Simulation summary

Calculations on rock-salt YS with r2SCAN yield a bulk modulus B_0 of 100 GPa. In the lab, it shows a bulk modulus of 93 GPa.
Calculations on antifluorite Mg2Ge [Fm-3m] with r²SCAN+D3 yield an electronic part of the relative permittivity (ε_el) of 12.8. In experiments on it, the electronic permittivity is 13.9.
Calculations on β-SrCN₂ with r2SCAN yield a mean atomic volume of 17 Å³/atom. Measurements on it find a volume of 17.12 Å³/atom (293 K, diffraction).
With B3LYP, we obtain for δ-VN a Debye temp. of 872 K. Measurements on it find a Debye temperature of 420 K (B1, calorimetric, computed per mole of metal atoms, not per mole of all atoms, low-temperature specific heat).
With LAK, we obtain for Cs₂PdSe₈ [I4₁/acd, #142] a unit cell dimension a of 15.405 angstrom and a lattice constant c of 13.231 angstrom.
Calculations on GdScS3 [Pnma] with LAK yield a spin moment of gadolinium of 7.00 μB.
Calculations on Na2SiO3 [Cmc21] with HSEsol yield a calculated smallest direct band-gap energy E_g,dir of 6.03 eV.
With BLYP, we obtain for MnGeO3 [Pbca] a mean atomic volume of 13 Å³/atom. When MnGeO3 (Pbca) is measured, the volume is 12.20 Å³/atom (diffraction).
Calculations on HgCr₂S₄ [Fd-3m, #227] with MS2 yield a spin moment of chromium of 2.69 μB. Experimentally, it has an ordered moment of 2.7 μB (for Cr, give or take 0.1, at 1.5 K, by neutron diffraction, on a powder).
Calculations on InNbO₄ [P2/c, #13] with vdW-DF2 yield an isotropic modulus of rigidity of 58.1 GPa, a Young's modulus (isotropic average) of 154 GPa, an isotropic Poisson ratio ν of 0.327, a stiffness matrix element C11 of 218 GPa, a stiffness matrix element C12 of 117 GPa and a stiffness matrix element C13 of 121 GPa.
With HSE06, we obtain for Ba₂YCu₄O₈ [Cmmm, #65] a calculated smallest direct band-gap energy E_g,dir of 1.40 eV.
Calculations on Ni2B [I4/mcm] with optB86b-vdW yield a mean atomic volume of 9 Å³/atom. As measured, it has a volume of 8.82 Å³/atom (diffraction).
Calculations on Be3Mn4Si3O12S [P-43n] with SCAN yield a mean atomic volume of 12 Å³/atom. In the lab, Be3Mn4Si3O12S (P-43n) shows a volume of 12.14 Å³/atom (diffraction).
With r²SCAN0, we obtain for cubic spinel Ge₃N₄ a calculated electronic band gap of 4.6 eV.
Calculations on Re₄Si₇ [Cm, #8] with vdW-DF2 yield a formation energy from the elements of 0.0 eV/atom.
Calculations on HgIn₂S₄ [Fd-3m, #227] (on the r2SCAN structure) with LC-ωPBE yield a calculated electronic band gap of 6.2 eV. As measured, HgIn2S4 (Fd-3m) has a band gap of 1.64 eV (300 K, optical transmission).